Calculated properties

GGA-PBEsol run on tetragonal Al3Ru4W (space group No. 123) finished: elastic constant C33 = 428.3 GPa, elastic constant C44 = 119.1 GPa, isotropic Poisson ratio (VRH) = 0.282, polycrystalline P-wave velocity = 6.417 km/s, aggregate shear-wave velocity VS = 3.538 km/s, Debye temperature from elastic constants = 492.4 K
HISS run on CsRb2TlCl6 (space group R3) finished: elastic constant C33 = 15.17 GPa, elastic constant C44 = 6.56 GPa, isotropic Poisson ratio (VRH) = 0.347, polycrystalline P-wave velocity = 2.570 km/s, aggregate shear-wave velocity VS = 1.243 km/s, Debye temperature from elastic constants = 124.6 K
GGA-PBEsol run on trigonal Cd2SeTe5Zn4 (space group No. 156) finished: elastic constant C33 = 89.78 GPa, elastic constant C44 = 16.70 GPa, isotropic Poisson ratio (VRH) = 0.320, polycrystalline P-wave velocity = 3.577 km/s, aggregate shear-wave velocity VS = 1.840 km/s, Debye temperature from elastic constants = 199.8 K
optB88-vdW run on AgBaAs (space group P-6m2) finished: elastic constant C33 = 83.76 GPa, elastic constant C44 = 23.52 GPa, isotropic Poisson ratio (VRH) = 0.257, polycrystalline P-wave velocity = 3.829 km/s, aggregate shear-wave velocity VS = 2.190 km/s, Debye temperature from elastic constants = 238.2 K
GGA-PBEsol run on hexagonal Ni6P4Zr (space group No. 187) finished: elastic constant C33 = 315.7 GPa, elastic constant C44 = 65.03 GPa, isotropic Poisson ratio (VRH) = 0.351, polycrystalline P-wave velocity = 6.389 km/s, aggregate shear-wave velocity VS = 3.063 km/s, Debye temperature from elastic constants = 451.9 K
GGA-PBEsol run on tetragonal HfN2OZr (space group No. 107) finished: elastic constant C33 = 278.2 GPa, elastic constant C44 = 19.20 GPa, isotropic Poisson ratio (VRH) = 0.384, polycrystalline P-wave velocity = 6.016 km/s, aggregate shear-wave velocity VS = 2.610 km/s, Debye temperature from elastic constants = 339.5 K
GGA-PBEsol run on hexagonal IrNiTa (space group No. 194) finished: elastic constant C33 = 584.5 GPa, elastic constant C44 = 84.05 GPa, ħω_p (directional average) = 2.894 eV, intraband plasma energy for polarisation parallel to the basal plane = 2.502 eV, ħω_p,c = 3.553 eV, orientation-averaged ρλ product = 28.34 10⁻¹⁶ Ω m²
GGA-PBEsol run on trigonal Na2S4ScY (space group No. 164) finished: elastic constant C33 = 87.22 GPa, elastic constant C44 = 17.93 GPa, isotropic Poisson ratio (VRH) = 0.269, polycrystalline P-wave velocity = 5.442 km/s, aggregate shear-wave velocity VS = 3.058 km/s, Debye temperature from elastic constants = 366.6 K
GGA-PBEsol run on rhombohedral Ag4As2Ba (space group No. 166) finished: elastic constant C33 = 98.27 GPa, elastic constant C44 = 20.08 GPa, isotropic Poisson ratio (VRH) = 0.368, polycrystalline P-wave velocity = 3.468 km/s, aggregate shear-wave velocity VS = 1.583 km/s, Debye temperature from elastic constants = 192.0 K
GGA-PBEsol run on hexagonal C2GaGeHf4 (space group No. 187) finished: elastic constant C33 = 277.6 GPa, elastic constant C44 = 113.8 GPa, isotropic Poisson ratio (VRH) = 0.222, polycrystalline P-wave velocity = 5.089 km/s, aggregate shear-wave velocity VS = 3.043 km/s, Debye temperature from elastic constants = 400.2 K
GGA-PBEsol run on tetragonal Ca2Ga3Y (space group No. 123) finished: elastic constant C33 = 77.74 GPa, elastic constant C44 = 48.22 GPa, ħω_p (directional average) = 4.648 eV, intraband plasma energy for polarisation parallel to the basal plane = 5.022 eV, orientation-averaged ρλ product = 16.67 10⁻¹⁶ Ω m², basal-plane resistivity scaling figure of merit (ρ0λ) = 14.55 10⁻¹⁶ Ω m²
GGA-PBEsol run on tetragonal AuSr2 (space group No. 140) finished: elastic constant C33 = 43.82 GPa, elastic constant C44 = 9.03 GPa, ħω_p (directional average) = 3.435 eV, intraband plasma energy for polarisation parallel to the basal plane = 3.347 eV, ħω_p,c = 3.605 eV, orientation-averaged ρλ product = 18.58 10⁻¹⁶ Ω m²
GGA-PBEsol run on tetragonal Hf5Hg (space group No. 123) finished: elastic constant C33 = 156.0 GPa, elastic constant C44 = 70.28 GPa, isotropic Poisson ratio (VRH) = 0.306, polycrystalline P-wave velocity = 3.520 km/s, aggregate shear-wave velocity VS = 1.861 km/s, Debye temperature from elastic constants = 223.8 K
GGA-PBEsol run on hexagonal GeSc2Te (space group No. 194) finished: elastic constant C33 = 126.1 GPa, elastic constant C44 = 65.50 GPa, isotropic Poisson ratio (VRH) = 0.258, polycrystalline P-wave velocity = 4.991 km/s, aggregate shear-wave velocity VS = 2.852 km/s, Debye temperature from elastic constants = 334.4 K
BEEF-vdW run on trigonal Cl6CsMgRh (space group No. 149) finished: elastic constant C33 = 22.31 GPa, elastic constant C44 = 5.70 GPa, isotropic Poisson ratio (VRH) = 0.310, polycrystalline P-wave velocity = 3.216 km/s, aggregate shear-wave velocity VS = 1.688 km/s, Debye temperature from elastic constants = 178.4 K
GGA-PBEsol run on ZrVGe (space group P4/nmm) finished: elastic constant C33 = 314.8 GPa, elastic constant C44 = 101.4 GPa, isotropic Poisson ratio (VRH) = 0.299
GGA-PBEsol run on tetragonal Ge2LaNiSi (space group No. 107) finished: elastic constant C33 = 177.8 GPa, elastic constant C44 = 68.72 GPa, ħω_p (directional average) = 4.604 eV, intraband plasma energy for polarisation parallel to the basal plane = 5.309 eV, ħω_p,c = 2.688 eV, orientation-averaged ρλ product = 19.05 10⁻¹⁶ Ω m²
GGA-PBEsol run on trigonal Ni3Sr2 (space group No. 164) finished: elastic constant C33 = 50.18 GPa, elastic constant C44 = 5.30 GPa, isotropic Poisson ratio (VRH) = 0.295
HSE06 hybrid DFT run on hexagonal GaPtSc (space group No. 194) finished: elastic constant C33 = 150.3 GPa, elastic constant C44 = 42.94 GPa, isotropic Poisson ratio (VRH) = 0.313, polycrystalline P-wave velocity = 4.556 km/s, aggregate shear-wave velocity VS = 2.377 km/s, Debye temperature from elastic constants = 307.4 K
HSE06 hybrid DFT run on tetragonal CoGa5La (space group No. 123) finished: elastic constant C33 = 177.0 GPa, elastic constant C44 = 50.73 GPa, isotropic Poisson ratio (VRH) = 0.218, polycrystalline P-wave velocity = 4.854 km/s, aggregate shear-wave velocity VS = 2.916 km/s, Debye temperature from elastic constants = 363.5 K
HSE06 hybrid DFT run on TaNbN (space group P4/nmm) finished: elastic constant C33 = 424.2 GPa, elastic constant C44 = 97.45 GPa, isotropic Poisson ratio (VRH) = 0.312, polycrystalline P-wave velocity = 5.981 km/s, aggregate shear-wave velocity VS = 3.126 km/s, Debye temperature from elastic constants = 443.3 K
GGA-PBEsol run on tetragonal Ag2GeMgS4 (space group No. 111) finished: elastic constant C33 = 80.61 GPa, elastic constant C44 = 26.08 GPa, isotropic Poisson ratio (VRH) = 0.373, polycrystalline P-wave velocity = 4.594 km/s, aggregate shear-wave velocity VS = 2.069 km/s, Debye temperature from elastic constants = 248.7 K
GGA-PBEsol run on rhombohedral CuInSe2 (space group No. 160) finished: elastic constant C33 = 102.3 GPa, elastic constant C44 = 14.59 GPa, isotropic Poisson ratio (VRH) = 0.354, polycrystalline P-wave velocity = 3.828 km/s, aggregate shear-wave velocity VS = 1.818 km/s, Debye temperature from elastic constants = 211.0 K [experiment: CuInSe2 (I-42d): Poisson's ratio = 0.35 (polycrystal, 295 K, from pulse-echo speeds of sound), longitudinal speed of sound = 4.143 km/s (polycrystal, 295 K, ultrasonic pulse-echo), transverse speed of sound = 1.982 km/s (polycrystal, 295 K, ultrasonic pulse-echo); CuInSe2 (chalcopyrite, I-42d): Debye temperature = 221.9 K]
GGA-PBEsol run on tetragonal ordered Sn0.5Ge0.5S2 (space group No. 112) finished: elastic constant C33 = 39.36 GPa, elastic constant C44 = 21.38 GPa, isotropic Poisson ratio (VRH) = 0.311, polycrystalline P-wave velocity = 3.305 km/s, aggregate shear-wave velocity VS = 1.731 km/s, Debye temperature from elastic constants = 197.8 K
GGA-PBEsol run on Co2ZnGe2 (space group P-3m1) finished: elastic constant C33 = 350.8 GPa, elastic constant C44 = 53.98 GPa, isotropic Poisson ratio (VRH) = 0.316, polycrystalline P-wave velocity = 5.430 km/s, aggregate shear-wave velocity VS = 2.819 km/s, Debye temperature from elastic constants = 398.3 K
GGA-PBEsol run on hexagonal NScSnTi (space group No. 187) finished: elastic constant C33 = 264.2 GPa, elastic constant C44 = 91.36 GPa, isotropic Poisson ratio (VRH) = 0.234, polycrystalline P-wave velocity = 6.408 km/s, aggregate shear-wave velocity VS = 3.774 km/s, Debye temperature from elastic constants = 502.9 K
GGA-PBEsol run on tetragonal AgGa2LiSe4 (space group No. 121) finished: elastic constant C33 = 67.84 GPa, elastic constant C44 = 20.29 GPa, isotropic Poisson ratio (VRH) = 0.335, polycrystalline P-wave velocity = 3.812 km/s, aggregate shear-wave velocity VS = 1.901 km/s, Debye temperature from elastic constants = 221.8 K
GGA-PBEsol run on YLuCuO2 (space group I4mm) finished: elastic constant C33 = 139.7 GPa, elastic constant C44 = 11.92 GPa, isotropic Poisson ratio (VRH) = 0.338
GGA-PBEsol run on CaPd2Ga3 (space group P6/mmm) finished: elastic constant C33 = 218.7 GPa, elastic constant C44 = 46.80 GPa, isotropic Poisson ratio (VRH) = 0.302, polycrystalline P-wave velocity = 4.757 km/s, aggregate shear-wave velocity VS = 2.533 km/s, Debye temperature from elastic constants = 325.0 K
GGA-PBEsol run on tetragonal AgAlSiTe4 (space group No. 82) finished: elastic constant C33 = 50.94 GPa, elastic constant C44 = 26.44 GPa, isotropic Poisson ratio (VRH) = 0.261, polycrystalline P-wave velocity = 3.319 km/s, aggregate shear-wave velocity VS = 1.888 km/s, Debye temperature from elastic constants = 202.1 K
GGA-PBEsol run on Ta4Nb3V (space group P4/mmm) finished: elastic constant C33 = 283.8 GPa, elastic constant C44 = 50.47 GPa, isotropic Poisson ratio (VRH) = 0.375, polycrystalline P-wave velocity = 4.569 km/s, aggregate shear-wave velocity VS = 2.041 km/s, Debye temperature from elastic constants = 266.4 K
GGA-PBEsol run on tetragonal IrRuSi2Y (space group No. 119) finished: elastic constant C33 = 290.9 GPa, elastic constant C44 = 95.19 GPa, ħω_p (directional average) = 4.944 eV, intraband plasma energy for polarisation parallel to the basal plane = 4.235 eV, ħω_p,c = 6.121 eV, orientation-averaged ρλ product = 14.13 10⁻¹⁶ Ω m²